At the DFT-PBEsol level, SrLaVO4 [Fmm2, no. 42] (remark: doubtful: it relaxed to a cell whose proportions differ from the given one's by over 8%) shows a cell volume per atom of 13.1 Å³/atom.

According to DFT (LDA), MgSn3 [Pm-3m] has a cell volume per atom of 24.3 Å³/atom.

According to HSEsol, Au4Mg3 [Immm, no. 71] has a N(E) within ~0.2 eV of EF of 0.255 states/eV per atom.

According to r²SCAN+D3(BJ), W2Ta2S5Te3 [P3m1, no. 156] has a N(E) within ~0.4 eV of EF of 0.425 states/eV per atom.

At the MACE-MPA-0 (machine-learned potential) level, AlB5N5As [P-6m2] (remark: doubtful: it includes the strain energy of another functional's geometry) shows an E_form of 1.36 eV/atom.

According to DFT (LDA), HfFePd6 [P4/mmm, no. 123] (biaxially strained by -1.6% in the (001) plane) has a strain energy of 6.412 meV/atom and a half-trace of the in-plane stress tensor (compression negative) of -4.686 GPa.

According to DFT-HSE06, CoPtPd2 [I-4m2, no. 119] has a largest single-site spin moment (m_max) of 2.570 μB.

At the MACE-MPA-0 (machine-learned potential) level, LiP3O8 [C2/m, no. 12] (remark: doubtful: it relaxed to a cell whose proportions differ from the given one's by over 8%) shows a lowest zone-center optical phonon frequency (negative if imaginary) of 27.83 1/cm.

At the r²SCAN+rVV10 level, Fe2Te3O12 [P2_1/c, no. 14] (remark: not the ground state) shows an E_form of -1.03 eV/atom.

At the DFT-r2SCAN level, Ba2ZnAl [Imm2, no. 44] shows an a of 4.065 Å, a lattice constant b of 5.781 Å, a unit cell dimension c of 11.12 Å, a ρ of 4.665 g/cm3 and a mean nearest-neighbour (NN) spacing of 3.045 Å.

According to DFT-HSE06, Cd4SSe2Te [Amm2, no. 38] (under an applied pressure of 8 GPa) has a cell volume per atom of 26.2 Å³/atom.

At the WC level, InCoF6 [R-3, no. 148] (remark: doubtful: the average over energy may be far from the value at the Fermi level itself, and can even change the other way) shows a N(E) within ~0.2 eV of EF of 0.709 states/eV per atom.

According to PET-OMat-S (machine-learned potential), Ga2Al4As3Bi3 [P3m1, no. 156] has an E_form of -0.08 eV/atom.

Experiment gives Nb4GaS8 (F-43m) at ambient pressure a volume of 19.14 Å³/atom (293 K, diffraction). According to DFT-r2SCAN, lacunar spinel Nb4GaS8 (under an applied pressure of 2 GPa) has a cell volume per atom of 19.0 Å³/atom.

At the B1WC level, CdInAsS [R3m] shows a computed lowest direct band-gap energy E_dir of 0.901 eV.

Experiment gives Na2Mn3Cl8 (R-3m) a volume of 24.19 Å³/atom (diffraction). At the optPBE-vdW level, Na2Mn3Cl8 [R-3m] (spins parallel) shows a cell volume per atom of 24.1 Å³/atom.